First-principles data

orthorhombic lead hafnate (PbHfO$_3$) (Amm2) / SevenNet-0 (machine-learned potential) / volume: 14.6 Å³/atom; vs experiment: PbHfO3 (Pbam): volume = 14.12 Å³/atom (diffraction)
trigonal InGa$_2$P$_3$ (P3m1) / GFN1-xTB (tight binding) / volume: 23.4 Å³/atom
tetragonal zinc oxide (ZnO) (P4$_2$/mnm) / r2SCAN+D3(BJ) / E$_{form}$: -1.60 eV per atom; vs experiment: ZnO (zincite, P63mc): formation enthalpy = -348.3 kJ/mol (298 K)
trigonal Hf$_3$Ta$_2$Se$_8$Te$_2$ (P3m1), at 1 GPa / PBEsol / density of electronic states g(E) within roughly 0.4 eV on either side of the Fermi level: 0.377 states/eV per atom